We ran PBE on GeN$_{4}$Si$_{2}$ [Pm] (-3% [001] uniaxial strain) and found that its theoretical smallest valence-to-conduction band gap at the same k-point is 3.705 eV.
When GaIn$_{2}$P$_{3}$ [I$\bar{4}$m2] ((110)-plane biaxial strain: -1%) is calculated with WC, the theoretical smallest valence-to-conduction band gap at the same k-point is 0.795 eV.
We ran HSE06 on O$_{7}$ScSi$_{2}$Y [C2] and found that its theoretical smallest valence-to-conduction band gap at the same k-point is 6.688 eV.
We ran GW (G0W0 from PBE) on Al4PAs3 [Pmm2] (+2.25% biaxial strain in the (001) plane) and found that its theoretical smallest valence-to-conduction band gap at the same k-point is 1.805 eV.
When Ca$_{2}$ClN [R$\bar{3}$m] (-2% [0001] uniaxial strain) is calculated with PBE+D3(BJ), the theoretical smallest valence-to-conduction band gap at the same k-point is 2.361 eV.
We ran PBE0 on O$_{6}$Pb$_{2}$SnTi [P4/mmm] and found that its theoretical smallest valence-to-conduction band gap at the same k-point is 3.783 eV.
When MnPSe$_{3}$ [C2/m] is calculated with HSE06, the theoretical smallest valence-to-conduction band gap at the same k-point is 2.120 eV and the largest on-site spin moment is 4.440 μ_B. When MnPSe3 (R-3) is measured, the optical gap is 2.5 eV and the ordered moment is 3.6 μB (for Mn, 1.5 K, neutron powder diffraction).
We ran PBE on LaYSc2O6 [P-6m2] and found that its theoretical smallest valence-to-conduction band gap at the same k-point is 3.170 eV.
When As$_{3}$Ga$_{5}$PSb [R3m] is calculated with HSE06, the theoretical smallest valence-to-conduction band gap at the same k-point is 0.396 eV.
We ran HSE06@PBE on GeSi5N8 [I-4] (+1.5% uniaxial strain along [110], other dimensions held) and found that its theoretical smallest valence-to-conduction band gap at the same k-point is 5.345 eV.
We ran PBEsol on Br$_{6}$Cs$_{3}$P [Fm$\bar{3}$m] and found that its theoretical smallest valence-to-conduction band gap at the same k-point is 2.536 eV.
When ordered In$_{0.5}$Al$_{0.5}$P [P$\bar{4}$m2] is calculated with HSE06, the theoretical smallest valence-to-conduction band gap at the same k-point is 2.347 eV. In the lab, In0.5Al0.5P (alloy, F-43m) shows a smallest direct gap of 2.61 eV (film, 6e+17 carriers per cm³, p-type cladding layer in laser structure, photoreflectance).
When C$_{2}$SiTi [P3m1] (+2.4% biaxial (0001) strain at constant perpendicular cell length) is calculated with PBE, the theoretical smallest valence-to-conduction band gap at the same k-point is 1.141 eV.
We ran HSE06 on MgScS2I [I-4m2] (on the lattice of MgScSe2I) and found that its theoretical smallest valence-to-conduction band gap at the same k-point is 2.999 eV.
We ran r2SCAN+D3(BJ) on SnBr4 [P21/c] (+0.75% shear strain between [010] and [001]) and found that its theoretical smallest valence-to-conduction band gap at the same k-point is 2.976 eV.
We ran BLYP on ordered Cd$_{0.75}$Zn$_{0.25}$S [Cmmm] (remark: doubtful: the gap is so narrow that the bands may be crossed or inverted) and found that its theoretical smallest valence-to-conduction band gap at the same k-point is 0.167 eV.